Calculated properties

CsMnBr<sub>3</sub> (space group No. 194)
functional: BLYP
volume: 38.0 Å³/atom
experimental value: volume = 32.76 Å³/atom (diffraction)

CsTmCdTe<sub>3</sub> (space group No. 63)
functional: revPBE
volume: 40.8 Å³/atom
experimental value: volume = 36.54 Å³/atom (293 K, diffraction)

monoclinic GaTe
functional: BEEF-vdW
volume: 34.4 Å³/atom
experimental value: volume = 29.94 Å³/atom (diffraction)

L12 ScAl<sub>3</sub> (space group No. 221)
functional: r2SCAN+D3
volume: 16.8 Å³/atom

zabuyelite (Li2CO3) (space group C2/c)
functional: vdW-DF-cx
volume: 9.9 Å³/atom
experimental value: volume = 9.74 Å³/atom (diffraction)

berthierite (FeSb<sub>2</sub>S<sub>4</sub>)
functional: HSE06+D3
remark: D3 may have made this false
volume: 20.8 Å³/atom
experimental value: volume = 21.77 Å³/atom (diffraction)

MnV<sub>2</sub>O<sub>4</sub> (space group No. 227)
functional: DFT-LDA
volume: 9.7 Å³/atom
experimental value: volume = 11.04 Å³/atom (diffraction)

Pb<sub>5</sub>S<sub>2</sub>I<sub>6</sub> (space group No. 12)
functional: DFT-LDA
volume: 33.3 Å³/atom
experimental value: volume = 35.26 Å³/atom (diffraction)

L12 TmIn<sub>3</sub>
functional: optB88-vdW
volume: 24.5 Å³/atom
experimental value: volume = 22.10 Å³/atom (diffraction)

K<sub>3</sub>Cr<sub>2</sub>P<sub>3</sub>S<sub>12</sub> (space group No. 14)
functional: r2SCAN+D3
volume: 25.6 Å³/atom
experimental value: volume = 25.68 Å³/atom (diffraction)

B2 ScAg
functional: r2SCAN+D4
volume: 19.7 Å³/atom
experimental value: volume = 19.86 Å³/atom (diffraction)

rocksalt CsH
functional: optB88-vdW
volume: 31.1 Å³/atom
experimental value: volume = 32.40 Å³/atom (diffraction)